First-principles data

r2SCAN meta-GGA gives Li2NbF6 (P312) an E$_{form}$ of -3.19 eV per atom. DFT-LDA gives cubic In$_{3}$S$_{4}$ (P$\bar{4}$3m, No. 215) a calculated energy gap of 0.00 eV. r2SCAN+D4 predicts that monoclinic ordered Zn$_{4}$Al$_{0.5}$Ga$_{0.5}$ (C2/m, No. 12) (-1.5% biaxial strain in the (001) plane) has a mean atomic volume of 14.5 Å³/atom. HSE06 hybrid DFT gives anticotunnite lithium oxide (-0.75% uniaxial strain along [001]) a calculated energy gap of 7.61 eV. Experiment gives unstrained Li2O (Fm-3m) a band gap of 8.0 eV. rev-vdW-DF2 gives hexagonal Hf$_{6}$PtAl$_{2}$ (P$\bar{6}$2m, No. 189) (+1.6% uniaxial strain along [1-100], other dimensions held) a calculated energy gap of 0.00 eV. PET-OMAD-S (machine-learned potential) predicts that orthorhombic Pt$_{3}$Au (Cmmm, No. 65) has a mean atomic volume of 15.4 Å³/atom. HSE06 hybrid DFT predicts that orthorhombic CsAgPdSe$_{2}$ (Imm2, No. 44) (on the lattice of CsKPdSe2) has a calculated E$_{g}$^dir of 0.954 eV. vdW-DF3-opt2 gives PbHgSe2 (Amm2) (at 1 GPa) a N(E) within ~0.2 eV of E$_{F}$ of 0.360 states/eV per atom and an average Fermi velocity of 4.013 10⁵ m/s. SCAN predicts that orthorhombic CaNiSi$_{2}$ (Cmmm, No. 65) (remark: doubtful: it includes the strain energy of another functional's geometry) has an E$_{form}$ of -0.57 eV per atom. r2SCAN meta-GGA gives Sr2Cu2MgO2Se2 (I4/mmm) a CBM effective mass of 0.22 mₑ. r2SCAN+D3(BJ) gives body-centered cubic silver (+1.2% uniaxial strain along [001]) a N(E) within ~0.2 eV of E$_{F}$ of 0.268 states/eV per atom, an average Fermi velocity of 14.44 10⁵ m/s, an energy relative to the unstrained structure of -1.349 meV atom⁻¹ and a stress along the uniaxial loading direction (positive for tension) of -1.286 GPa. r2SCAN0 predicts that trigonal ZrMo$_{2}$O$_{8}$ (zirconium molybdate) (P$\bar{3}$m1, No. 164) (at 3 GPa) has a calculated energy gap of 5.52 eV. PET-OMAD-S (machine-learned potential) predicts that CaTiIrAl (P-42m) has a VRH shear modulus G of 41.15 GPa, a Hill-averaged Young's modulus of 110.5 GPa, a maximum zone-centre vibrational frequency of the computational cell of 367.8 cm-1, a ΔE vs. F$\bar{4}$3m order of 47.86 meV atom⁻¹, an isotropic Poisson ratio (VRH) of 0.342 and a longitudinal sound speed in the polycrystalline material of 4.730 km/s. HSE06+D3(BJ) predicts that rhombohedral Bi$_{2}$SbGaSe$_{6}$ (R3m, No. 160) has a calculated energy gap of 0.56 eV. PET-OMAD-S (machine-learned potential) gives PtPd2Tl (P4/mmm) (+1.6% biaxial strain in the (001) plane) an energy relative to the unstrained structure of 3.501 meV atom⁻¹ and a mean in-plane normal stress in the tension-positive convention of 2.122 GPa. LAK predicts that MoRuCo (Amm2) (remark: doubtful: it includes the strain energy of another functional's geometry) has an E$_{form}$ of 0.30 eV per atom. r2SCAN meta-GGA predicts that orthorhombic Ca$_{2}$LaIr (Cmcm, No. 63) has a mean atomic volume of 31.7 Å³/atom. GLLB-SC gives trigonal ordered NaTaSe$_{1.5}$S$_{0.5}$ (P3m1, No. 156) (+2% biaxial strain in the (0001) plane) a calculated energy gap of 1.05 eV. DFT (PBEsol) predicts that tetragonal Ba$_{3}$AlO$_{4}$F (I4/mcm, No. 140) (on the lattice of Sr3AlO4F) has a directionally averaged hole effective mass (harmonic mean) of 2.106 mₑ. SevenNet-l3i5+D3(BJ) (machine-learned potential) gives rhombohedral K$_{3}$TeO$_{3}$F$_{3}$ (R3, No. 146) (-1.5% biaxial strain in the (0001) plane) a mean atomic volume of 17.1 Å³/atom. MACE-MPA-0 (machine-learned potential) predicts that Co7Ga3 (C2/m) (remark: without LO-TO splitting) has a maximum zone-center phonon frequency (no LO-TO splitting) of 254 cm-1. DFT (PBEsol) predicts that SiGe4C3 (I-42m) has a CBM effective mass of 0.17 mₑ. SevenNet-l3i5 (machine-learned potential) predicts that hexagonal MnCN$_{2}$ (manganese carbodiimide) (P$\bar{6}$m2, No. 187) has a VRH shear modulus G of 15.59 GPa, a Hill-averaged Young's modulus of 43.25 GPa, a maximum zone-centre vibrational frequency of the computational cell of 2157 cm-1 and an isotropic Poisson ratio (VRH) of 0.387. DFT (PBEsol) predicts that SrCoNiP2 (C2) has a N(E) within ~0.4 eV of E$_{F}$ of 0.751 states/eV per atom, a spin polarization near E$_{F}$ of -1.55 %, a highest spin moment of any atom of 0.350 Bohr magnetons and a ΔE vs. I$\bar{4}$m2 order of -10.03 meV atom⁻¹. DFT-LDA predicts that cubic Cs$_{2}$NaIrCl$_{6}$ (Fm$\bar{3}$m, No. 225) (remark: doubtful: it includes the strain energy of another functional's geometry) has an E$_{form}$ of -1.72 eV per atom. optB88-vdW gives hexagonal ordered TiP$_{0.5}$Sb$_{0.5}$ (P6$_{3}$/mmc, No. 194) (+2% uniaxial strain along [11-20]) a mean atomic volume of 18.6 Å³/atom. TASK predicts that monoclinic Pb$_{3}$Se$_{4}$ (C2/m, No. 12) has a calculated energy gap of 0.00 eV. r2SCAN meta-GGA predicts that trigonal Nb$_{3}$CrAl$_{2}$Ge$_{2}$ (P3m1, No. 156) (remark: not the ground state) has a calculated energy gap of 0.00 eV. r2SCAN meta-GGA predicts that monoclinic KGdSeS (P2/m, No. 10) (remark: doubtful) has a CBM effective mass of 0.52 mₑ. rev-vdW-DF2 gives WTiMo₂S₈ (Imm2, no. 44) (+0.8% uniaxial strain parallel to [001]) a mean atomic volume of 18.1 Å³/atom. DFT (PBEsol) predicts that tetragonal PdAgZnAl (P4/nmm, No. 129) (remark: doubtful) has a ΔE vs. F$\bar{4}$3m order of -14.46 meV atom⁻¹. DFT (PBEsol) gives tetragonal Ni$_{4}$Ru$_{5}$Cu (P4/mmm, No. 123) a C33 of 344.3 GPa, a C44 of 182.1 GPa, an isotropic Poisson ratio (VRH) of 0.311, a longitudinal sound speed in the polycrystalline material of 6.270 km/s, a S-wave velocity of the polycrystalline material of 3.285 km/s and a θ$_{D}$^el of 477.2 K.